Calculations on cubic BaRuO3 (at 4 GPa) with DFT-PBE (remark: doubtful) yield a cell volume per atom of 13.2 Å³ per atom. In the lab, BaRuO3 (R-3m) at ambient pressure shows a volume of 13.78 Å³/atom (diffraction).
Calculations on Pb2BiTaO6 [Fm-3m, #225] with PW91 yield a hole effective mass (harmonic mean over directions) of 0.335 m₀.
With DFT-HSE06, we obtain for LuCuNBr [P3m1, #156] a computed minimum direct band gap of 3.368 eV.
With GFN1-xTB (tight binding), we obtain for ordered Si0.5Ge0.25Sn0.25 [P3m1, #156] (at 1 GPa) (remark: without LO-TO splitting) an ω_max(Γ) of 447 cm⁻¹.